Crystal, Symmetry, System, Functional, Remark, Result, observed
TaCuGaAl, Pmmm, "neutral Ta vacancy, 32-atom cell, from the pure elements", r2SCAN meta-GGA, -, formation energy 1.01 eV, -
CaNiPN, P4/nmm, "(100) surface, 9.0 Å film", DFT (PBEsol), -, WF 3.40 eV, -
Co3Si2Ge, P-3m1, -, HSE12, -, net magnetization 0.48 μB/atom, -
Ni4AgAl5, P4/mmm, "(110) surface, 4.1 Å film", HSE06 hybrid DFT, -, calculated band gap 0.00 eV, -
Cu₂TeBr₆, No. 148, "2D slab, 2L", HSE06+D3, -, E_vac − E_CBM 4.20 eV, -
ordered Mg₀.₅Hg₀.₅Se(010), No. 8, thickness t = 8.6 Å, HSE06 hybrid DFT, -, ionisation energy 6.40 eV, -
IrRh₂Pt(112̄0), No. 166, thickness t = 5.4 Å, HSE12s, -, D(E) averaged from about 0.2 eV below to about 0.2 eV above E_F 1.240 states/eV per atom, -
Ti2WB2, P4/mbm, "(100) surface, 12.0 Å film", DFT (PBEsol), -, specific surface energy 3.68 J m⁻², -
SmMnSi, No. 129, -, TM, -, net magnetization 2.65 μB/atom, -
Hf₃Zr₂CN₄, No. 107, -, PET-OMat-S (machine-learned potential), -, Hill shear modulus 147.8 GPa; aggregate Young's modulus Y (VRH) 368.0 GPa; C11 427.5 GPa; C12 182.1 GPa; C13 109.2 GPa; C33 504.1 GPa, -
Zr₂TiNbN₄(110), No. 99, thickness t = 8.9 Å, HSE06 hybrid DFT, -, WF 2.37 eV, -
In₂AlN₂As, No. 156, "neutral nitrogen monovacancy (V_N) (next to 4 In), 24-atom host supercell, chemical potentials taken from the elemental phases", DFT (PBEsol), -, formation energy 1.27 eV, -
Fe₂Co₃, No. 139, "neutral iron monovacancy (V_Fe), calculated in a cell of 25 atoms", r2SCAN meta-GGA, -, D(E) averaged from about 0.4 eV below to about 0.4 eV above E_F 0.547 states/eV per atom; DOS spin polarization near E_F -53.22 %; net magnetic moment of the simulation cell (spin only) 52.36 μB; maximum atom-resolved spin moment 2.906 μB, -
Mg3HgTe2Se2, Cmm2, -, r2SCAN meta-GGA, -, bulk elastic modulus 43 GPa, -
Rh₄Pt(110), No. 87, thickness t = 8.5 Å, HSE06 hybrid DFT, -, calculated band gap 0.00 eV, -
AuAsO₃, No. 12, -, SevenNet-l3i5 (machine-learned potential), -, V/N 13.7 Å^3/atom, -
Mg₃Ga₂Al, -, "thin film exposing the (010) face, ~7 Å slab cut parallel to {001} of the tetragonal parent structure, with In occupying the outermost Mg sites", DFT (PBEsol), -, WF 4.19 eV, -
orthorhombic sodium tetrafluoroborate(100), -, thickness t = 3.4 Å, r2SCAN meta-GGA, -, ionisation energy 9.72 eV, -
ordered Hg₀.₈₇₅Zn₀.₁₂₅Te, No. 38, "neutral tellurium self-interstitial (Teᵢ), 32-atom host supercell, chemical potentials taken from the elemental phases", HSE06 hybrid DFT, doubtful: it includes the strain energy of another functional's geometry, formation energy 1.71 eV, -
ordered Zr₀.₂₅Ti₀.₇₅PtPd₂, No. 139, -, WC, "doubtful: the average over energy may be far from the value at the Fermi level itself, and can even change the other way", D(E) averaged from about 0.4 eV below to about 0.4 eV above E_F 0.638 states/eV per atom, -
lithium gallate, No. 160, -, evGW@r2SCAN, -, calculated band gap 3.87 eV, "LiGaO2 (Pna21): band gap 5.6 eV (powder, optical band gap)"
tin diselenide, No. 43, -, DFT (PBEsol), -, formation energy per atom -0.27 eV/atom, "SnSe2 (P-3m1): formation enthalpy -124.7 kJ/mol, or -0.4308 eV/atom (298 K)"
Sr₃Sn₁₂P₂Se₁₃, No. 1, distant dopant pair, DFT (PBEsol), doubtful: the reference from which the result counts may be unsound, energy change ΔE on forming the pair from isolated defects -0.072 eV, -
Mn₃Fe(101̄1), No. 194, thickness t = 11.5 Å, DFT (PBEsol), -, specific surface energy 3.77 J m⁻², -
Zn2Hg3SeTe4, C2, -, TPSS, doubtful: it includes the strain energy of another functional's geometry, formation energy per atom -0.25 eV/atom, -
Mn₃Cu₄Ge₂(101̄0), No. 189, thickness t = 6.0 Å, r2SCAN+rVV10, -, calculated band gap 0.00 eV, -
Pt₉NiSi₅, No. 119, "neutral silicon monovacancy (V_Si) (site 1 of 3), 30-atom host supercell, chemical potentials taken from the elemental phases", r2SCAN meta-GGA, -, formation energy 2.46 eV, -
Ga4AlAs5, Imm2, "(100) surface, 4.0 Å film", r2SCAN meta-GGA, -, ionisation energy 5.56 eV, -
ScRu₂P₂(100), No. 139, thickness t = 4.0 Å, r2SCAN+SOC, -, WF 4.66 eV, -
KTlO₂(112̄0), No. 166, thickness t = 3.4 Å, HSE06 hybrid DFT, -, calculated band gap 2.93 eV, -
Cs₂GeCl₄Br₂, No. 139, -, PET-OMAD-S (machine-learned potential), -, Hill shear modulus 6.55 GPa; aggregate Young's modulus Y (VRH) 16.39 GPa; C11 21.63 GPa; C12 5.54 GPa; C13 7.46 GPa; C33 15.20 GPa, -
Li₆AsBi, No. 38, -, DFT (PBEsol), -, a-axis length 8.091 Å; cell parameter along the b axis 4.554 Å; c lattice constant 7.877 Å; density 3.725 g/cm³; average nearest-neighbor distance 2.597 Å; average bond length from Bi to its 11 closest atoms 2.853 Å, -